revTPSS run on Hf3Mo3CN5 (P3m1) finished: density of states within about 0.4 eV of the Fermi energy = 0.493 states/eV per atom
PBEsol run on Fe3NiP4 (Pm), +3% uniaxial strain along [100] finished: volume per atom = 11 Å3/atom
LDA run on NbWCN (Pmm2) finished: crystal density = 12.17 g cm⁻³, mean nearest-neighbour distance = 2.171 Å
PBE+D3(BJ) run on LiCaMg2 (P4/mmm), +3.6% biaxial strain in the (001) plane finished: density of states within about 0.2 eV of the Fermi energy = 0.563 states/eV per atom, mean in-plane stress (negative in compression) = 1.460 GPa
MACE-MPA-0 (machine-learned potential) run on tetragonal O6 Pb1 Ru1 Sr1 Zr1 (I-4) finished: E_form = -2.3 eV/atom
PBE run on monoclinic Cd2 S3 Te3 Zn4 (Cm), under biaxial strain of +2% in the (001) plane (remark: doubtful) finished: harmonic average of the effective mass of holes over crystal directions = 0.203 m₀
PBE+D3 run on K5NBr2 (P4/mmm), at 1 GPa finished: computed energy gap = 0.0 eV
PBE run on monoclinic silver plumbite (Ag2PbO2) (C2/c), under biaxial strain of -1.5% in the (001) plane finished: electron effective mass m* = 0.54 m₀
PBEsol run on Pb2HfZrO6 (P4mm) finished: lattice parameter a = 4.110 Å, lattice constant c = 16.88 Å, crystal density = 9.086 g cm⁻³, mean nearest-neighbour distance = 2.133 Å, shortest Pb nearest-neighbour distance = 2.548 Å, maximum distance from Pb to its first-shell neighbors = 2.553 Å
MACE-MPA-0 (machine-learned potential) run on alpha-tungsten(VI) oxide (P4/ncc), under biaxial strain of +3.6% in the (001) plane (remark: doubtful) finished: volume per atom = 15 Å3/atom [expt.: unstrained WO3 (P4/ncc): volume 13.74 Å³/atom (diffraction)]
PBE run on tetragonal nickel (Ni) (I4/mmm) (remark: doubtful) finished: density of states within about 0.4 eV of the Fermi energy = 2.139 states/eV per atom
LDA run on hexagonal niobium monocarbide (NbC) (P-6m2) (remark: doubtful: it includes the strain energy of another functional's geometry) finished: E_form = -0.2 eV/atom [expt.: NbC (cubic, Fm-3m): formation enthalpy -138.1 kJ/mol (298 K)]
rev-vdW-DF2 run on tetragonal Cl1 Hg2 I1 (I4mm), under uniaxial strain of +3% in the [110] direction, other dimensions fixed finished: strain energy = 2.253 meV atom⁻¹, tension-positive uniaxial stress = 0.787 GPa
PET-OMat-S (machine-learned potential) run on trigonal Hg2 S1 Te1 (P3m1), uniaxially strained by -2% along [0001] (remark: without LO-TO splitting) finished: maximum zone-center phonon frequency (no LO-TO splitting) = 227 1/cm
r²SCAN run on tetragonal Co1 F6 Rb2 Zn1 (P4/mmm) finished: largest atomic spin magnetic moment = 2.760 μ_B
PBE run on tetragonal C2 Ta1 W1 (P4/mmm) finished: crystal density = 14.89 g cm⁻³, mean nearest-neighbour distance = 2.208 Å, lattice parameter a = 3.133 Å, lattice constant c = 4.416 Å, mean distance between the tungsten site and the 6 closest atoms = 2.213 Å